DFT results

BeCdSSe in P3m1, no. 156; PET-OMat-S (machine-learned potential); shear modulus (Hill average): 22.90 GPa; Young's modulus (Hill average): 60.58 GPa; elastic constant C11: 74.34 GPa; elastic constant C12: 41.95 GPa; elastic constant C13: 37.83 GPa; elastic constant C33: 146.2 GPa
NbMo₃ in Cmmm, no. 65; PET-OMAD-S (machine-learned potential); shear modulus (Hill average): 79.95 GPa; Young's modulus (Hill average): 215.0 GPa; Poisson's ratio (Hill average): 0.345; longitudinal speed of sound in a polycrystal: 5.808 km/s; transverse speed of sound in a polycrystal: 2.828 km/s; elastic Debye temperature: 376.9 K
niobium; DFT-PBEsol; shear modulus (Hill average): 31.55 GPa; Young's modulus (Hill average): 89.53 GPa; elastic constant C11: 269.3 GPa; elastic constant C12: 140.5 GPa; elastic constant C44: 18.71 GPa; Poisson's ratio (Hill average): 0.419; vs measured: shear modulus = 38 GPa (annealed), Young's modulus = 103 GPa (bcc, 298 K), C11 = 245.5 GPa (single crystal, 298 K), C12 = 133 GPa (bcc), C44 = 28.7 GPa (single crystal, 300 K), Poisson's ratio = 0.399 (bcc)
matlockite-type SrFBr; PET-OMAD-S (machine-learned potential); shear modulus (Hill average): 22.65 GPa; Young's modulus (Hill average): 57.78 GPa; elastic constant C11: 82.95 GPa; elastic constant C12: 27.80 GPa; elastic constant C13: 33.29 GPa; elastic constant C33: 45.66 GPa; vs measured: C11 = 88.7 GPa, C13 = 35 GPa, C33 = 53.3 GPa
LaAgSb₂ in P4/nmm, no. 129; PET-OMAD-S (machine-learned potential); shear modulus (Hill average): 28.71 GPa; Young's modulus (Hill average): 75.30 GPa; elastic constant C11: 108.9 GPa; elastic constant C12: 58.19 GPa; elastic constant C13: 44.67 GPa; elastic constant C33: 90.94 GPa
CaGeN₂ in R-3m, no. 166; BLYP (remark: doubtful: the cell is unstable against strain in DFT); shear modulus (Hill average): 18.18 GPa; Young's modulus (Hill average): 49.34 GPa; elastic constant C11: 80.40 GPa; elastic constant C12: 27.14 GPa; elastic constant C13: 38.18 GPa; elastic constant C33: 194.8 GPa
zinc telluride; PET-OMAD-S (machine-learned potential); shear modulus (Hill average): 23.46 GPa; Young's modulus (Hill average): 60.71 GPa; elastic constant C11: 68.96 GPa; elastic constant C12: 39.15 GPa; elastic constant C44: 31.80 GPa; Poisson's ratio (Hill average): 0.294; vs measured: shear modulus = 23.4 GPa, Young's modulus = 61.1 GPa, C11 = 73.7 GPa, C12 = 40.7 GPa (cubic), C44 = 31.1 GPa (cubic, single crystal, 298 K), Poisson's ratio = 0.31
Ti₂VCN₂ in I4mm, no. 107; PET-OMat-S (machine-learned potential); shear modulus (Hill average): 173.1 GPa; Young's modulus (Hill average): 427.9 GPa; elastic constant C11: 490.8 GPa; elastic constant C12: 178.3 GPa; elastic constant C13: 145.1 GPa; elastic constant C33: 509.5 GPa
K₄BrF₃ in Pm-3m, no. 221; PET-OMAD-S (machine-learned potential); shear modulus (Hill average): 12.86 GPa; Young's modulus (Hill average): 32.16 GPa; highest zone-centre vibration of the computed cell: 252.8 cm⁻¹; Poisson's ratio (Hill average): 0.251; longitudinal speed of sound in a polycrystal: 3.944 km/s; transverse speed of sound in a polycrystal: 2.274 km/s
ZrTaAl₂ in P4/mmm, no. 123; PET-OMAD-S (machine-learned potential); shear modulus (Hill average): 62.09 GPa; Young's modulus (Hill average): 160.6 GPa; elastic constant C11: 231.3 GPa; elastic constant C12: 57.95 GPa; elastic constant C13: 97.66 GPa; elastic constant C33: 193.8 GPa
K₄HI₃ in Pm-3m, no. 221; AM05; shear modulus (Hill average): 6.00 GPa; Young's modulus (Hill average): 15.25 GPa; highest zone-centre vibration of the computed cell: 230.5 cm⁻¹; Poisson's ratio (Hill average): 0.271; longitudinal speed of sound in a polycrystal: 2.692 km/s; transverse speed of sound in a polycrystal: 1.509 km/s
LiZnF₃ in Pm-3m, no. 221; DFT-PBEsol; shear modulus (Hill average): 27.76 GPa; Young's modulus (Hill average): 74.99 GPa; elastic constant C11: 150.0 GPa; elastic constant C12: 50.37 GPa; elastic constant C44: 18.38 GPa
AlBP₂ in P-4m2, no. 115, -2.25% isotropic strain within the (110) plane; DFT-PBEsol; shear modulus (Hill average): 75.01 GPa; Young's modulus (Hill average): 188.2 GPa; energy relative to the unstrained cell: 11.03 meV/atom; mean in-plane stress, positive in tension: -4.997 GPa; Poisson's ratio (Hill average): 0.255
ordered Al₀.₇₅Ga₀.₂₅Sb in P-43m, no. 215; PET-OMAD-S (machine-learned potential); shear modulus (Hill average): 28.60 GPa; Young's modulus (Hill average): 71.37 GPa; highest zone-centre vibration of the computed cell: 327.7 cm⁻¹; energy of mixing from GaSb and AlSb in the F-43m structure: 2.940 meV/atom; Poisson's ratio (Hill average): 0.248; Vickers hardness (empirical estimate): 4.319 GPa
antiperovskite CdCNi₃ in Pm-3m, no. 221; PET-OMAD-S (machine-learned potential); shear modulus (Hill average): 75.40 GPa; Young's modulus (Hill average): 200.7 GPa; elastic constant C11: 344.0 GPa; elastic constant C12: 124.2 GPa; elastic constant C44: 58.35 GPa; Poisson's ratio (Hill average): 0.331
B2AlN3 in P3m1; DFT-PBEsol; shear modulus (Hill average): 190.2 GPa; Young's modulus (Hill average): 467.7 GPa; elastic constant C11: 563.5 GPa; elastic constant C12: 153.5 GPa; elastic constant C13: 97.75 GPa
hcp osmium; PET-OMAD-S (machine-learned potential); shear modulus (Hill average): 238.3 GPa; Young's modulus (Hill average): 592.3 GPa; elastic constant C11: 709.7 GPa; elastic constant C12: 232.8 GPa; elastic constant C13: 191.1 GPa; elastic constant C33: 808.1 GPa; vs measured: shear modulus = 275.2 GPa (single crystal, Hill average of measured single-crystal constants), Young's modulus = 675.2 GPa (single crystal, Hill average of measured single-crystal constants), C11 = 749.5 GPa (single crystal, 300 K), C12 = 229.9 GPa (single crystal, 300 K), C13 = 217.8 GPa (single crystal, 300 K), C33 = 819.9 GPa (single crystal, 300 K)
wurtzite ZnS in P63mc, -0.5% uniaxial strain along [0001]; DFT-PBEsol; shear modulus (Hill average): 33.76 GPa; Young's modulus (Hill average): 88.91 GPa; elastic constant C11: 128.1 GPa; elastic constant C12: 62.18 GPa; elastic constant C13: 48.89 GPa; vs measured: unstrained ZnS (P63mc): shear modulus = 33.3 GPa (single crystal), Young's modulus = 87.3 GPa (single crystal), C11 = 122 GPa (single crystal, ultrasonic), C12 = 59 GPa (single crystal, ultrasonic), C13 = 46 GPa (single crystal, ultrasonic)
palladium diarsenide in Pa-3, no. 205; PET-OMAD-S (machine-learned potential); shear modulus (Hill average): 55.04 GPa; Young's modulus (Hill average): 143.1 GPa; elastic constant C11: 214.9 GPa; elastic constant C12: 71.16 GPa; elastic constant C44: 45.99 GPa; Poisson's ratio (Hill average): 0.300
Cu3In2GaO6 in C2/m; DFT-PBEsol; shear modulus (Hill average): 44.09 GPa; Young's modulus (Hill average): 120.0 GPa; highest zone-centre vibration of the computed cell: 672.7 cm⁻¹; energy of mixing from CuGaO2 and CuInO2 in the R-3m structure: 13.31 meV/atom; Poisson's ratio (Hill average): 0.361; longitudinal speed of sound in a polycrystal: 5.643 km/s
low cristobalite (silica); PET-OMAD-S (machine-learned potential); shear modulus (Hill average): 37.88 GPa; Young's modulus (Hill average): 55.64 GPa; energy relative to the P3121 structure: 0.02 meV/atom; Poisson's ratio (Hill average): -0.266; longitudinal speed of sound in a polycrystal: 5.288 km/s; transverse speed of sound in a polycrystal: 4.113 km/s; vs measured: shear modulus = 39.1 GPa (α-cristobalite, 298 K, isotropic average), Young's modulus = 65.17 GPa (α-cristobalite, 298 K, isotropic aggregate average from single-crystal elastic constants), Poisson's ratio = -0.16 (α-cristobalite, average over directions); SiO2 (amorphous): transverse speed of sound = 3.75 km/s (approximate); SiO2 (amorphous, fused quartz): longitudinal speed of sound = 5.96 km/s (isotropic glass)
GaAlP2 in P3m1; DFT-PBEsol; shear modulus (Hill average): 47.80 GPa; Young's modulus (Hill average): 120.9 GPa; elastic constant C11: 155.8 GPa; elastic constant C12: 57.01 GPa; elastic constant C13: 40.99 GPa
NaAlSi in P4/nmm, no. 129, at 2 GPa; PET-OMAD-S (machine-learned potential); shear modulus (Hill average): 24.97 GPa; Young's modulus (Hill average): 63.84 GPa; elastic constant C11: 90.88 GPa; elastic constant C12: 42.12 GPa; elastic constant C13: 24.24 GPa; elastic constant C33: 75.37 GPa
ordered Ta₀.₅Nb₀.₅B in P-6m2, no. 187; PET-MAD-S 1.6 (machine-learned potential); shear modulus (Hill average): 96.66 GPa; Young's modulus (Hill average): 244.7 GPa; elastic constant C11: 259.7 GPa; elastic constant C12: 155.4 GPa; elastic constant C13: 58.50 GPa; elastic constant C33: 526.1 GPa
zinc selenide, at 2 GPa; DFT-PBEsol; shear modulus (Hill average): 28.61 GPa; Young's modulus (Hill average): 76.14 GPa; elastic constant C11: 97.96 GPa; elastic constant C12: 63.34 GPa; elastic constant C44: 40.07 GPa; vs measured: ZnSe (F-43m) at ambient pressure: shear modulus = 29.1 GPa, Young's modulus = 67 GPa (polycrystal, standard CVD), C12 = 48.8 GPa (298 K), C44 = 40.6 GPa (295 K, ultrasonic pulse echo); ZnSe (cubic, F-43m) at ambient pressure: C11 = 90 GPa
C in Fd-3m, at 8 GPa; DFT-PBEsol; shear modulus (Hill average): 542.1 GPa; Young's modulus (Hill average): 1181 GPa; elastic constant C11: 1109 GPa; elastic constant C12: 165.0 GPa; elastic constant C44: 594.5 GPa; vs measured: C (Fd-3m) at ambient pressure: C44 = 578 GPa (single crystal, 300 K); C (cubic, Fd-3m) at ambient pressure: C11 = 1076.4 GPa (298 K); C (diamond, Fd-3m) at ambient pressure: shear modulus = 535.7 GPa, Young's modulus = 1141 GPa (natural diamond), C12 = 125 GPa (300 K)
Mg3Sb2 in P-3m1, at 1 GPa; DFT-PBEsol; shear modulus (Hill average): 20.34 GPa; Young's modulus (Hill average): 53.70 GPa; elastic constant C11: 81.82 GPa; elastic constant C12: 43.83 GPa; elastic constant C13: 27.14 GPa; elastic constant C33: 87.83 GPa; vs measured: Mg3Sb2 (P-3m1) at ambient pressure: shear modulus = 15.7 GPa (resonant ultrasound spectroscopy), Young's modulus = 41 GPa (approximate value)
nickeline (NiAs) in P63/mmc; PET-OMAD-S (machine-learned potential); shear modulus (Hill average): 42.76 GPa; Young's modulus (Hill average): 116.6 GPa; elastic constant C11: 190.1 GPa; elastic constant C12: 126.0 GPa; elastic constant C13: 110.9 GPa; elastic constant C33: 211.5 GPa
B1 lead telluride; DFT-PBEsol; shear modulus (Hill average): 27.25 GPa; Young's modulus (Hill average): 67.98 GPa; elastic constant C11: 125.6 GPa; elastic constant C12: 4.54 GPa; elastic constant C44: 14.91 GPa; highest zone-centre vibration of the computed cell: 80.57 cm⁻¹; vs measured: shear modulus = 21.1 GPa (rock salt, ultrasonic sound velocity), Young's modulus = 54.1 GPa (rock salt, ultrasonic sound velocity), C11 = 108 GPa (NaCl structure, single crystal, 298 K, ultrasonic), C12 = 7.7 GPa (altaite, 298 K), C44 = 13.22 GPa (altaite, 298 K)
Cd2MgS3 in P3m1; DFT-PBEsol; shear modulus (Hill average): 17.67 GPa; Young's modulus (Hill average): 48.30 GPa; elastic constant C11: 90.44 GPa; elastic constant C12: 48.84 GPa; elastic constant C13: 42.61 GPa
ordered PbTe₀.₅Se₀.₅ in P4/mmm, no. 123; GFN1-xTB (tight binding); shear modulus (Hill average): 48.01 GPa; Young's modulus (Hill average): 123.6 GPa; Poisson's ratio (Hill average): 0.288; longitudinal speed of sound in a polycrystal: 4.199 km/s; transverse speed of sound in a polycrystal: 2.293 km/s; elastic Debye temperature: 250.0 K
ordered Ta₁.₅Nb₀.₅C in P3m1, no. 156; PET-MAD-S 1.6 (machine-learned potential); shear modulus (Hill average): 106.9 GPa; Young's modulus (Hill average): 279.2 GPa; elastic constant C11: 413.2 GPa; elastic constant C12: 139.0 GPa; elastic constant C13: 156.2 GPa; elastic constant C33: 432.2 GPa